First-principles data

Calculations on monoclinic IrTa9 [No. 12] (+2% [010] uniaxial strain, lateral dimensions fixed) with DFT-r2SCAN yield a D(E) averaged from about 0.2 eV below to about 0.2 eV above EF of 0.861 states/eV per atom, a strain-induced change in total energy of 6.599 meV atom⁻¹ and a longitudinal stress in uniaxial tension (+) or compression (−) of 5.939 GPa. With MS-B86bl, we obtain for rhombohedral Au2AsSe [No. 166] a D(E) averaged from about 0.2 eV below to about 0.2 eV above EF of 0.461 states/eV per atom and a mean Fermi velocity ⟨vF⟩ of 8.440 10⁵ m/s. With DFT-PBEsol, we obtain for CsBaAs [P-62m] a theoretical band gap of 0.00 eV. Calculations on cubic Zn3CoLa [No. 221] with DFT-r2SCAN yield a D(E) averaged from about 0.2 eV below to about 0.2 eV above EF of 0.636 states/eV per atom, an electron spin polarization in an energy window around EF of -2.88 % and a largest atomic spin magnetic moment of 1.098 μ_B. With SCAN0, we obtain for AgCu2SbS4 [I-42m] a theoretical minimum vertical band gap of 1.462 eV. With MACE-MPA-0+D3(BJ) (machine-learned potential), we obtain for trigonal ScLaH2ClI3 [No. 156] a softest optical mode frequency at q = 0 (negative if unstable) of 15.49 cm^-1. Calculations on InAl5Sb6 [Pm] (+1% biaxial strain in the (001) plane) with HSE06@PBE yield a theoretical band gap of 1.46 eV. Calculations on trigonal PbCaSeO6 [No. 149] with DFT-HSE06 yield a theoretical minimum vertical band gap of 3.402 eV. With MGGAC, we obtain for tetragonal TaCuF6 [No. 132] (keeping the NaTaF6 lattice) a theoretical band gap of 1.56 eV. Calculations on orthorhombic Cd2Zn2S2SeTe [No. 39] with Stillinger-Weber (force field) yield a bulk modulus K of 67 GPa. Calculations on tetragonal Au4TaMg3 [No. 123] (keeping the Mg3HfAu4 lattice) with DFT-HSE06 yield a theoretical band gap of 0.00 eV. With DFT-PBEsol, we obtain for tetragonal Ni3Pt4W [No. 139] an E_form of -0.19 eV atom⁻¹. With DFT-r2SCAN, we obtain for Sr6CSeCl6 [P4/mmm] an atomic volume of 30.0 Å³ per atom. With DFT-HSE06, we obtain for tetragonal Ag2Ni5Sb [No. 139] (remark: without LO-TO splitting) a highest optical phonon frequency at Γ of 251 cm^-1. With DFT-r2SCAN, we obtain for trigonal Pb2Zn2SSe3 [No. 156] a conduction-band effective mass of 0.67 m_0. Calculations on rhombohedral CdRb4As2 [No. 166] with DFT-PBEsol (remark: doubtful) yield a static k value of 8.7. Calculations on rhombohedral Cu3Ba2 [No. 166] with DFT-PBEsol yield an E_form of 0.09 eV atom⁻¹. Calculations on Ba2ZrPbO6 [C2/m] with DFT-r2SCAN (remark: doubtful) yield a mh* (harmonic average over directions) of 1.937 m_0. Calculations on rhombohedral Ba3SiS4O [No. 160] (under 1.5 GPa pressure) with DFT-HSE06 yield an a-axis lattice constant of 9.177 angstrom, a c-axis lattice parameter of 10.03 angstrom, a theoretical density of 3.980 g/cm^3, a mean nearest-neighbour (NN) spacing of 2.325 angstrom, a smallest first-neighbour distance of sulfur of 2.118 angstrom and a first-shell S bond distance (max.) of 3.510 angstrom. Calculations on cubic NiFeTaTi [No. 216] with DFT (LDA) yield a magnetization M of 0.00 μB/atom. With HSE12s, we obtain for hexagonal InAuSc [No. 189] a theoretical band gap of 0.00 eV. Calculations on orthorhombic AlYO3 [No. 62] with DFT-r2SCAN yield a mh* (harmonic average over directions) of 1.048 m_0. With PBEsol+DMFT, we obtain for tetragonal CuPt5Co4 [No. 123] (biaxial ε∥ = +1%, (001) plane) a maximum PM-phase persistent d-shell moment of 1.356 μ_B, a largest instantaneous d-shell magnetic moment of 1.830 μ_B and a quasiparticle mass enhancement factor m*/mb of 2.865. With DFT-r2SCAN, we obtain for trigonal Fe2RuSr3O9 [No. 164] (biaxial ε∥ = +0.5%, (11-20) plane) a relative change in the (11-20) interplanar spacing of -0.274 %. Calculations on orthorhombic Fe3Co5 [No. 65] with DFT-PBEsol (remark: doubtful) yield a D(E) averaged from about 0.2 eV below to about 0.2 eV above EF of 1.001 states/eV per atom and a largest atomic spin magnetic moment of 2.651 μ_B. Calculations on rhombohedral Al4PtCoRh2 [No. 166] (biaxial ε∥ = -1%, (0001) plane) with DFT-HSE06 (remark: doubtful) yield an atomic volume of 13.0 Å³ per atom. With DFT (LDA), we obtain for antifluorite K2O [Fm-3m] an atomic volume of 19.8 Å³ per atom. As measured, it has a volume of 22.22 Å³/atom (diffraction). Calculations on trigonal Cu2Au3 [No. 164] (uniaxial [11-20] strain of +3.6%) with MACE-MPA-0 (machine-learned potential) yield an atomic volume of 17.1 Å³ per atom. With DFT-PBEsol, we obtain for cubic RhCaAs [No. 198] (under 2 GPa pressure) an atomic volume of 20.7 Å³ per atom. Calculations on cubic AlTi3C [No. 221] with PBEsol+DMFT yield a maximum PM-phase persistent d-shell moment of 0.120 μ_B, a largest instantaneous d-shell magnetic moment of 1.601 μ_B and a quasiparticle mass enhancement factor m*/mb of 1.182. Calculations on cubic RhFeMnGe [No. 216] with DFT (LDA) yield a D(E) averaged from about 0.2 eV below to about 0.2 eV above EF of 0.653 states/eV per atom, a mean Fermi velocity ⟨vF⟩ of 1.749 10⁵ m/s, an electron spin polarization in an energy window around EF of 91.17 %, a largest atomic spin magnetic moment of 2.845 μ_B, a magnetocrystalline anisotropy K per atom (K > 0 for an easy axis) of 0.000 meV atom⁻¹ and a magnetocrystalline anisotropy energy per unit volume (positive values favor an easy axis) of 0.000 MJ/m³. Calculations on trigonal Sn2Co2Ag7Sb [No. 164] (under 12 GPa pressure) with SevenNet-l3i5 (machine-learned potential) yield an atomic volume of 16.4 Å³ per atom.